Computed values

Calculations on tetragonal iron cobalt phosphide (FeCoP) (space group P4/nmm, no. 129) with r²SCAN with spin-orbit coupling in second variation yield an orbital moment of the most magnetic atom in r2SCAN of 0.043 μB.
As measured, EuY2S4 (Th3P4 type, I-43d) has a density of 5 g/cm³ (pycnometer). Calculations on tetragonal europium yttrium sulfide (EuY2S4) (space group I-42d, no. 122) with r²SCAN yield a density of 5.04 g/cm³, an energy above competing phases of 56 meV/atom and a cohesive energy of 5.57 eV/atom.
In the lab, Tl2InGaTe4 (alloy, I4/mcm) shows a band gap of 0.85 eV (thermal gap from resistivity and Hall carrier density). With HSE, we obtain for tetragonal thallium indium gallium telluride (Tl2InGaTe4) (space group I-42m, no. 121) a computed band gap of 1.12 eV.
Calculations on orthorhombic V2WPN (space group Cmcm, no. 63) with r²SCAN yield a density of 9.49 g/cm³, an energy above competing phases of 210 meV/atom, a cohesive energy of 5.80 eV/atom and a states at Fermi level of 0.77 per eV per atom.
With PBE against the same mixture, we obtain for cubic intermetallic SmBi3 (space group Pm-3m, no. 221) (compare: mixture) an energy in PBE above the mixture of its competing phases of 62 meV per atom.
Calculations on orthorhombic zirconium palladium silicide (ZrPdSi) (space group Pnma, no. 62) with GGA-PBE yield an energy of formation of -1.02 eV per atom.
With r²SCAN+rVV10, we obtain for RbNi4O6 (space group R-3m) a net moment of 0.09 μB per atom.
With r²SCAN+rVV10, we obtain for trigonal SrIn2Te2Br2 (space group P3m1, no. 156) a net moment of 0.00 μB per atom.